Computed values

tetragonal perovskite O3SnSr, (110) slab, Sr2O2 termination above O, from the bulk band edges by r²SCAN -> ionization potential (IP) 4.70 eV [lab value: O3SnSr (Pnma): ionisation energy 7.923 eV (film, 11 nm, in situ UPS)]
post-perovskite MgGeO3 (Cmcm), N on O's site, site 8f at 0 0.37 0.56, in the growth that favours it most by r2SCAN with HSE06 band edges -> E_form at the VBM (q = +3) -0.38 eV, E_form at the VBM (q = +2) -0.16 eV, E_form at the VBM (q = +1) 1.01 eV, E_form at the VBM (q = 0) 2.74 eV, E_form at the VBM (q = -1) 5.46 eV
monoclinic O2Zr (P2_1/c), F-Nb pair (F_O–Nb_Zr) by r²SCAN -> lowest energy found relative to the nearest-neighbour configuration for defects 4.91 Å apart in charge state +2 -0.18 eV, lowest energy found relative to the nearest-neighbour configuration for defects 5.02 Å apart in charge state +2 -0.18 eV
monoclinic In2Te5 (Cc) by HSE -> theoretical Eg (1L) 1.79 eV
orthorhombic GaMg2N4Sb (Pmn2_1), (010) slab, Mg2N2 termination above GaSbN2, from the bulk band edges by r²SCAN -> ionization potential (IP) 5.04 eV
triclinic Hf3O8Ti (P-1), Hf-site Cr (Cr_Hf), site 2i at 0.22 0.79 0.77 by r2SCAN with HSE06 band edges -> FWHM at 300 K of the luminescence from electron capture by a centre of charge 0 0.69 eV
HgxZn1−xSe (x = 0.886) (F-43m), configurationally random alloy by r2SCAN+rVV10 -> average Hg–Se nearest-neighbor distance 2.66 angstrom, average Zn–Se nearest-neighbor distance 2.46 angstrom
rhombohedral Al3NO3 (R-3m), Al-site Mg (Mg_Al), site 3a at 0 0 0 by r2SCAN with HSE06 band edges (remark: further charges may be stable) -> zero-phonon transition energy for electron capture by the q = 0 defect 4.55 eV, lattice relaxation energy for electron capture by the 0 charge state 1.31 eV, mean phonon energy ħω for electron capture at q = 0 79 meV, Huang–Rhys factor (lower bound) for electron capture in the 0 charge state 16.6, classical barrier height Eb for radiationless electron capture at defect charge 0 2.01 eV, free-to-bound emission peak (radiative electron capture, initial q = 0) 3.24 eV
rhombohedral BaF6Ge (R-3m), Ge-site Ga (Ga_Ge), in the growth that favours it most by r2SCAN with HSE06 band edges (remark: further charges may be stable) -> E_form at the VBM (q = 0) 0.75 eV, E_form at the VBM (q = -1) 3.45 eV
cuspidine (Ca4F2O7Si2), O-site N (N_O), site 4e at 0.44 0.23 0.62 by HSE -> transition level ε(0/-) measured from the VBM 2.49 eV, transition level ε(0/-) measured down from the CBM 3.97 eV
orthorhombic CuHf2LaN4 (Cmcm), vacant La site (Va_La), in equilibrium with the phases into which the crystal would decompose by r2SCAN with HSE06 band edges -> E_form at the VBM (q = +1) 3.76 eV, E_form at the VBM (q = -2) 4.32 eV, E_form at the VBM (q = -3) 4.99 eV
alpha-Al2O3 (R-3c), Ge on Al's site next to Si on Al's site by HSE -> metastable transition level ε(2+/+) measured from the VBM 5.40 eV, metastable transition level ε(2+/+) measured down from the CBM 2.71 eV, metastable transition level ε(+/0) measured from the VBM 4.82 eV, metastable transition level ε(+/0) measured down from the CBM 3.29 eV, metastable transition level ε(0/-) measured from the VBM 7.18 eV, metastable transition level ε(0/-) measured down from the CBM 0.93 eV